When MgInZr4N3 in P3m1 is calculated with r2SCAN, the volume per atom is 15.8 Å³ per atom. When CaAcTeI3 in P2_1/m is calculated with r²SCAN+rVV10, the volume per atom is 38.8 Å³ per atom. When BaSc2Sn2 in I4/mmm is calculated with r2SCAN, the volume per atom is 31.3 Å³ per atom. When NaTaTe2 in Cm is calculated with r²SCAN+rVV10, the volume per atom is 25.8 Å³ per atom. When ThFe2Si2 in I4/mmm (no spin) is calculated with r2SCAN, the volume per atom is 15.6 Å³ per atom. When La3Ru2Cu2Zn4 in Immm is calculated with r2SCAN, the volume per atom is 19.5 Å³ per atom. We ran r²SCAN+rVV10 on HgCdO2 in C2/m and found that its volume per atom is 15.0 Å³ per atom. Measurements on it find a volume of 15.04 Å³/atom (diffraction). When Sr3LaRhO6 in R-3c is calculated with r2SCAN, the volume per atom is 14.8 Å³ per atom.